| Formula | Space group | Theory | Remark | Calculated E_gap [eV] | experiment |
|---|---|---|---|---|---|
| orthorhombic ZnTa2O6 (zinc tantalate) | No. 44 | HSE06 hybrid DFT | - | 4.47 | ZnTa2O6 (Pbcn): band gap 4.36 eV |
| tetragonal Ag2 Mg1 Se4 Si1 | No. 82 | DD-r²SCANH with spin-orbit coupling | - | 2.60 | - |
| monoclinic Cu2 O14 Sr9 Zn4 | No. 12 | HSE06 hybrid DFT | - | 3.60 | - |
| trigonal Ca2 O3 V1 | No. 164 | r²SCAN+U | - | 2.32 | - |
| CaNbO4 | P-1 | HSE06 with spin-orbit coupling | - | 4.71 | - |
| rhombohedral Ca1 Mn1 O48 P12 Ti8 | No. 148 | r²SCAN+U | - | 3.04 | - |
| triclinic CuV2O6 (copper metavanadate) | No. 2 | HSE06 hybrid DFT | - | 3.50 | - |
| tetragonal As1 Er1 O1 Zn1 | No. 129 | HSE06 hybrid DFT | 4f levels left out | 1.74 | - |
| tetragonal Cl7 K3 Mg2 | No. 139 | HSE06 hybrid DFT | - | 6.11 | - |
| HgZnSeS | R3m | r²SCAN+rVV10 | - | 0.61 | - |
| Fe5Co4Ge | C2/m | r2SCAN meta-GGA | - | 0.00 | - |
| NaCuO2 | C2/m | HSE06 hybrid DFT | - | 2.52 | - |
| HgCd4Te5 | R3m | GW (G0W0 from r²SCAN) | - | 1.11 | HgCd4Te5 (alloy, F-43m): band gap 1.05 eV (300 K, optical transmission) |
| Mn3Pt5 | Cmmm | r2SCAN meta-GGA | - | 0.00 | - |
| Rb2Ge2Se5 | C2/c | HSE06 hybrid DFT | - | 2.57 | - |
| monoclinic O5 Sr2 W1 | No. 12 | G0W0 with spin-orbit coupling | - | 4.66 | O5 Sr2 W1 (Pna21): band gap 4.0 eV (powder, UV-vis diffuse reflectance) |